Simulation summary

formula; space group; system; theory; remark; highest phonon wavenumber at q = 0 (without LO–TO splitting) [cm⁻¹]; measured
SrZnO2; Cmcm; -; PBEsol; without LO-TO splitting; 639; -
MgCaS2; R-3m; -; PBEsol; without LO-TO splitting; 313; -
HfSi5C6; R3; -1.5% biaxial strain in the (0001) plane; r2SCAN; without LO-TO splitting; 913; -
fluorite O2Th; -; ε_[111] = -0.75%, uniaxial; r2SCAN; without LO-TO splitting; 455; O2Th (Fm-3m): highest zone-centre phonon 466 cm⁻¹ (by Raman spectroscopy, on a single crystal)